Within PET-OMat-S (machine-learned potential), Co1 Ti2 [Fm-3m] (remark: without LO-TO splitting) is found to have a maximum zone-center phonon frequency (no LO-TO splitting) of 270 1/cm.
Within GGA-PBEsol, cubic ReO3 [Pm-3m] (at 20 GPa) (remark: without LO-TO splitting) is found to have a maximum zone-center phonon frequency (no LO-TO splitting) of 851 1/cm.
Within r²SCAN, fluorite-type cobalt disilicide [Fm-3m] ([001] axis strained uniaxially by +0.75%) (remark: without LO-TO splitting) is found to have a maximum zone-center phonon frequency (no LO-TO splitting) of 347 1/cm.
CsCl-type LuHg was studied in PET-OMAD-S (machine-learned potential) (remark: without LO-TO splitting), where its maximum zone-center phonon frequency (no LO-TO splitting) equals 87 1/cm.
Within PET-OMAD-S (machine-learned potential), B2 RhY (remark: without LO-TO splitting) is found to have a maximum zone-center phonon frequency (no LO-TO splitting) of 148 1/cm.
Within r²SCAN, C1 Hf1 N1 Zr1 [P4/mmm] (remark: without LO-TO splitting) is found to have a maximum zone-center phonon frequency (no LO-TO splitting) of 541 1/cm.
Within PET-OMAD-S (machine-learned potential), rocksalt thallium monochloride (remark: without LO-TO splitting) is found to have a maximum zone-center phonon frequency (no LO-TO splitting) of 79 1/cm. When TlCl (Pm-3m) is measured, the zone-centre TO phonon is 63 cm⁻¹ (infrared reflectivity oscillator fit).
As1 In3 P1 Sb1 [Imm2] was studied in GGA-PBEsol (remark: without LO-TO splitting), where its maximum zone-center phonon frequency (no LO-TO splitting) equals 284 1/cm.
Within GGA-PBEsol, rock-salt RbF [Fm-3m] (at 1 GPa) (remark: without LO-TO splitting) is found to have a maximum zone-center phonon frequency (no LO-TO splitting) of 161 1/cm. Experimentally, RbF (Fm-3m) at ambient pressure has a highest zone-centre phonon of 156 cm⁻¹ (far-infrared reflection).
Within GGA-PBEsol, B1 In1 N2 [P-4m2] (remark: without LO-TO splitting) is found to have a maximum zone-center phonon frequency (no LO-TO splitting) of 881 1/cm.
Within EAM (force field), L10 AuCu [P4/mmm] (remark: without LO-TO splitting) is found to have a maximum zone-center phonon frequency (no LO-TO splitting) of 196 1/cm.
Mg1 Pb1 Se2 [R-3m] was studied in GGA-PBEsol (remark: without LO-TO splitting), where its maximum zone-center phonon frequency (no LO-TO splitting) equals 221 1/cm.
Within GGA-PBEsol, As2 Mg2 Sr1 [P-3m1] (remark: without LO-TO splitting) is found to have a maximum zone-center phonon frequency (no LO-TO splitting) of 266 1/cm.
hexagonal molybdenum monophosphide was studied in PET-OMat-S (machine-learned potential) (remark: without LO-TO splitting), where its maximum zone-center phonon frequency (no LO-TO splitting) equals 402 1/cm. In experiments on MoP (P-6m2), the highest zone-centre phonon is 409 cm⁻¹ (single crystal, Raman at room temperature).
CuInS2 [R-3m] was studied in PET-OMAD-S (machine-learned potential) (remark: without LO-TO splitting), where its maximum zone-center phonon frequency (no LO-TO splitting) equals 426 1/cm. When CuInS2 (I-42d) is measured, the highest zone-centre phonon is 328 cm⁻¹ (infrared spectroscopy).
Within rigid-ion Morse (force field), MgZnO2 [P-6m2] (-2% uniaxial strain along [1-100]) (remark: without LO-TO splitting) is found to have a maximum zone-center phonon frequency (no LO-TO splitting) of 632 1/cm.
Pt1 Si1 Ti1 [Pnma] was studied in GGA-PBEsol (remark: without LO-TO splitting), where its maximum zone-center phonon frequency (no LO-TO splitting) equals 452 1/cm.
TiRuAl [I4mm] was studied in GGA-PBEsol (remark: without LO-TO splitting), where its maximum zone-center phonon frequency (no LO-TO splitting) equals 387 1/cm.
TiS [P-6m2] was studied in optB88-vdW (remark: without LO-TO splitting), where its maximum zone-center phonon frequency (no LO-TO splitting) equals 367 1/cm.
C4 Hf1 Nb2 Ta1 [I-4m2] was studied in r²SCAN (remark: without LO-TO splitting), where its maximum zone-center phonon frequency (no LO-TO splitting) equals 650 1/cm.
antifluorite dilithium telluride ([111] axis strained uniaxially by +1.2%) was studied in GGA-PBEsol (remark: without LO-TO splitting), where its maximum zone-center phonon frequency (no LO-TO splitting) equals 305 1/cm.
Cu2 Hg1 Ni1 [P4/mmm] was studied in GGA-PBEsol (remark: without LO-TO splitting), where its maximum zone-center phonon frequency (no LO-TO splitting) equals 224 1/cm.
potassium tetrafluoropalladate(II) (K2PdF4) [P4/mmm] was studied in PET-MAD-S 1.6 (machine-learned potential) (remark: without LO-TO splitting), where its maximum zone-center phonon frequency (no LO-TO splitting) equals 524 1/cm.
Within PET-OMAD-S (machine-learned potential), kotulskite (PdTe) [P63/mmc] (at 3 GPa) (remark: without LO-TO splitting) is found to have a maximum zone-center phonon frequency (no LO-TO splitting) of 202 1/cm.